DFT results

When O2Zr (Fm-3m) is measured, the volume is 11.34 Å³/atom (diffraction). HSE06+D3 gives cubic O2Zr (Fm-3m, cubic) a volume per atom of 10.7 Å^3/atom.

In the lab, NiS2 (Pa-3) shows a volume of 15.33 Å³/atom (diffraction). rev-vdW-DF2 gives pyrite-type NiS2 (Pa-3) a volume per atom of 14.7 Å^3/atom.